DFT results

We ran PET-MAD-S 1.6+D3(BJ) (machine-learned potential) on C2N2Te4 (P21/c) and found that its bulk elastic modulus is 10 GPa.
We ran optB88-vdW on Nb<sub>4</sub>Al (Fmmm) (+1.5% strain applied along the [001] axis) and found that its average DOS within approximately ±0.2 eV of the Fermi level is 1.007 states/eV per atom.
We ran SevenNet-0 (machine-learned potential) on In<sub>8</sub>As<sub>7</sub>Sb (P-4m2) and found that its C44 is 16.46 GPa, its Hill-averaged Poisson ratio is 0.334, its estimated Vickers hardness (empirical correlation) is 2.234 GPa, its v<sub>L</sub> (polycrystal) is 3.341 km/s, its v<sub>t</sub> (polycrystal) is 1.667 km/s and its θ<sub>D</sub>^el is 178.2 K.
When InAl<sub>3</sub>As<sub>2</sub>P<sub>2</sub> (Pm) is calculated with DFT (PBEsol), the hole effective mass (harmonic mean over directions) is 0.253 m_e.
We ran PET-OMat-S (machine-learned potential) on Fe<sub>7</sub>Co<sub>2</sub>Al<sub>3</sub> (Cm) and found that its E<sub>form</sub> is -0.20 eV/atom.
We ran SevenNet-0 (machine-learned potential) on Hf<sub>4</sub>NiSb (P4/mcc) and found that its C44 is 23.84 GPa, its Hill-averaged Poisson ratio is 0.413, its v<sub>L</sub> (polycrystal) is 3.630 km/s, its v<sub>t</sub> (polycrystal) is 1.396 km/s and its θ<sub>D</sub>^el is 172.9 K.
When InS (Pnnm) (+1.5% strain applied along the [001] axis) is calculated with HSE06 hybrid DFT, the calculated bandgap energy is 2.53 eV. When unstrained InS (Pnnm) is measured, the band gap is 1.9 eV (single crystal, 300 K, optical measurements).
We ran vdW-DF2 on Hf<sub>2</sub>V<sub>2</sub>C<sub>3</sub>N (R-3m) and found that its calculated bandgap energy is 0.00 eV.
When Sn<sub>2</sub>SiSe<sub>3</sub>S (Cm) (ordered Cm structure with 39% unlike-atom pairs) is calculated with HSE06 hybrid DFT (remark: doubtful: it relaxed to a cell whose proportions differ from the given one's by over 8%), the E<sub>form</sub> is -0.43 eV/atom.
When Mn<sub>2</sub>CoNi (Cmmm) is calculated with DFT (PBEsol), the atomic volume is 10.3 Å3/atom.
When VB<sub>3</sub> (R-3m) is calculated with TM, the E<sub>form</sub> is -0.55 eV/atom.
We ran optB86b-vdW on Nb<sub>3</sub>Hf<sub>3</sub>GeSi<sub>2</sub> (P-62m) (remark: doubtful: it includes the strain energy of another functional's geometry) and found that its E<sub>form</sub> is -0.50 eV/atom.
When ScAlBr<sub>6</sub> (Fm-3m) (constrained to the ScGaBr<sub>6</sub> lattice) is calculated with HSE06 hybrid DFT (remark: doubtful), the hole effective mass (harmonic mean over directions) is 1.005 m_e.
We ran r2SCAN meta-GGA on CoPtIr<sub>2</sub>Si<sub>4</sub> (Pm) and found that its E<sub>form</sub> is -0.67 eV/atom.
When Li<sub>3</sub>YAs<sub>2</sub> (P-3m1) is calculated with SevenNet-l3i5 (machine-learned potential), the shear modulus (VRH average) is 35.68 GPa, the E<sub>VRH</sub> is 88.20 GPa, the C11 is 111.2 GPa, the C12 is 29.15 GPa, the C13 is 28.98 GPa and the C33 is 104.5 GPa.
We ran r2SCAN meta-GGA on Ti<sub>3</sub>Ni<sub>3</sub>Ge<sub>2</sub>Si (Imm2) (constrained to the Ti<sub>3</sub>Pt<sub>3</sub>Ge<sub>2</sub>Si lattice) and found that its hole effective mass (harmonic mean over directions) is 0.827 m_e.